Simulation summary

monoclinic Mg₂Sc₃GaO₈ (Cm), neutral missing Sc atom (v_Sc) (site 3 of 3), 28-atom supercell, elemental reference states | SevenNet-l3i5 (machine-learned potential) | defect formation energy: 12.48 eV
tetragonal Nb₃Al₂ (P4/mbm), (100) surface plane, 7.0 Å thick film | AM05 (remark: doubtful: it includes the strain energy of another functional's geometry) | E_surf: 2.72 J/m²
L21 TaCo₂Al | LDA | electronic DOS in a window of about ±0.4 eV centered on the Fermi energy: 0.767 states/eV per atom | degree of spin polarisation around E_F: -5.93 % | max. atomic spin moment m_s: 0.758 Bohr magnetons; vs lab value: ordered moment 0.75 μB (for Co)
A15 Mo₃Ge, vanadium incorporated on the Mo sublattice, substitution level 1/24 | PBEsol | substitutional energy: -0.59 eV